Calculated properties

Within r²SCAN, Ru4GeSi3 (R3) is found to have a lattice constant a of 6.685 Å and a lattice constant c of 8.292 Å.
Within r²SCAN, I incorporated on the Te sublattice in AgTlTe (Pnma) (substitution level 1/8) is found to have a lattice constant a of 8.729 Å, a lattice constant b of 5.025 Å, a lattice constant c of 7.934 Å, a mean distance from the doped site to its 4 nearest neighbours of 3.232 Å and a change in volume per atom of 1.757 %.
Ga substituting for Hg in HgZnSe2 (R3m) (under -1% of biaxial strain in the (0001) plane ({111} on the underlying cubic axes), 14.3% Ga) was studied in PBEsol, where its lattice constant a equals 4.108 Å, its lattice constant c equals 20.65 Å, its mean distance from the doped site to its 4 nearest neighbours equals 2.438 Å and its change in volume per atom equals -0.331 %.
Within PBEsol, Au incorporated on the Pd sublattice in Pd2Si (dipalladium silicide) (I4/mmm) (1-in-16 doping, with +1.5% equibiaxial strain parallel to (001)) is found to have a lattice constant a of 4.062 Å, a lattice constant c of 5.545 Å, a mean distance from the doped site to its 10 nearest neighbours of 2.707 Å and a change in volume per atom of 0.180 %.
WSiC2 (P3m1) was studied in r²SCAN, where its lattice constant a equals 3.103 Å, its lattice constant c equals 5.592 Å, its density equals 8.403 g/cm³, its mean distance to the nearest neighbour equals 1.934 Å and its mean distance from Si to its 4 nearest neighbours equals 1.896 Å.
In2Ga4P3As3 (P1) was studied in r²SCAN, where its lattice constant a equals 6.968 Å, its lattice constant b equals 6.982 Å and its lattice constant c equals 6.993 Å.
Within PBEsol, F incorporated on the O sublattice (next to 1 Cu) in Cu2ScAlO4 (P-3m1) (substitution level 1/16) is found to have a lattice constant a of 3.017 Å, a lattice constant c of 11.54 Å, a mean distance from the doped site to its nearest neighbour of 1.943 Å and a change in volume per atom of 0.386 %.
Within PBEsol, Mn incorporated on the Nb sublattice in NbCoCu (Imma) (25% Mn substitution) is found to have a lattice constant a of 4.639 Å, a lattice constant b of 4.784 Å, a lattice constant c of 6.732 Å, a mean distance from the doped site to its 16 nearest neighbours of 2.787 Å and a change in volume per atom of -2.384 %.
Within PBEsol, rock-salt lanthanum monoselenide (Fm-3m) is found to have a lattice constant a of 6.020 Å, a density of 6.634 g/cm³, a mean distance to the nearest neighbour of 3.010 Å and a shortest distance between two atoms of 3.010 Å. As measured, it has a = 6.067 Å (NaCl type (B1), powder, synchrotron x-ray diffraction).
Within PBEsol, Co incorporated on the Ni sublattice (6-fold site) in LaFeNi4 (P-6m2) (12.5% Co substitution) is found to have a lattice constant a of 4.949 Å, a lattice constant c of 3.925 Å, a mean distance from the doped site to its 6 nearest neighbours of 2.424 Å and a change in volume per atom of -0.073 %.
Within PBEsol, N incorporated on the C sublattice (next to 4 Ta) in TaSiC2 (P3m1) (substitution level 1/16) is found to have a lattice constant a of 3.200 Å, a lattice constant c of 10.90 Å, a mean distance from the doped site to its 4 nearest neighbours of 2.018 Å and a change in volume per atom of -0.661 %.
Sn3S2Se4 (Cm) was studied in PBE+D3(BJ), where its lattice constant a equals 19.64 Å, its lattice constant b equals 3.785 Å, its lattice constant c equals 5.950 Å, its density equals 5.526 g/cm³, its mean distance to the nearest neighbour equals 2.655 Å and its β of the conventional cell equals 90.02 °.
Within PBE, LiFeAs (lithium iron arsenide) (P4/nmm) (remark: doubtful) is found to have a lattice constant a of 3.780 Å and a lattice constant c of 6.118 Å. Experimentally, it has a = 3.772, c = 6.357 Å (tetragonal).
Within PBEsol, Cu2InAlO4 (R-3m) is found to have a lattice constant a of 3.061 Å, a lattice constant c of 34.56 Å, a density of 5.913 g/cm³, a mean distance to the nearest neighbour of 1.891 Å and a shortest distance between two atoms of 1.834 Å.
Within PBE+D3(BJ), Ga4Te2SeS (P3m1) is found to have a lattice constant a of 3.898 Å and a lattice constant c of 16.13 Å.
Within PBE, Ru4Ge3C (R3) is found to have a lattice constant a of 7.070 Å and a lattice constant c of 7.709 Å.
WMoN2 (P3m1) (ε_biaxial = +1%, strain plane (0001)) was studied in PBE, where its lattice constant a equals 2.901 Å and its lattice constant c equals 5.727 Å.
Sc incorporated on the Ta sublattice in TiNb2TaC4 (P2/m) (substitution level 1/4) was studied in r²SCAN, where its lattice constant a equals 5.446 Å, its lattice constant b equals 3.146 Å, its lattice constant c equals 5.451 Å, its mean distance from the doped site to its 6 nearest neighbours equals 2.254 Å and its change in volume per atom equals 0.484 %.
Within PBE, Pt2BiSn (P-6m2) is found to have a lattice constant a of 4.303 Å, a lattice constant c of 5.556 Å, a density of 13.38 g/cm³, a mean distance to the nearest neighbour of 2.782 Å and a mean distance from Pt to its 8 nearest neighbours of 2.829 Å.
LiAgReI6 (R3) was studied in rev-vdW-DF2, where its lattice constant a equals 7.204 Å, its lattice constant c equals 19.54 Å, its density equals 6.025 g/cm³, its mean distance to the nearest neighbour equals 2.790 Å and its mean spacing of the layers equals 6.514 Å.
Within r²SCAN, Sb substituting for As (site 1 of 2) in Al5P3As2 (R3m) (1 in 6) is found to have a lattice constant a of 3.950 Å, a lattice constant c of 48.38 Å, a mean distance from the doped site to its 4 nearest neighbours of 2.588 Å and a change in volume per atom of 1.796 %.
Within PBEsol, CdHgTe2 (Pmn21) is found to have a lattice constant a of 4.603 Å, a lattice constant b of 7.961 Å, a lattice constant c of 7.556 Å, a density of 6.816 g/cm³, a mean distance to the nearest neighbour of 2.819 Å and a shortest distance between two atoms of 2.817 Å.
Sc substituting for Sn in Ba2SnTiO6 (Fm-3m) (1 in 4) was studied in PBEsol, where its lattice constant a equals 8.125 Å, its mean distance from the doped site to its 6 nearest neighbours equals 2.113 Å and its change in volume per atom equals 0.323 %.
N substituting for O in NaNbO3 (R3c) (8.33% N) was studied in PBEsol, where its lattice constant a equals 5.517 Å, its lattice constant c equals 13.73 Å, its mean distance from the doped site to its 2 nearest neighbours equals 2.009 Å and its change in volume per atom equals 1.067 %.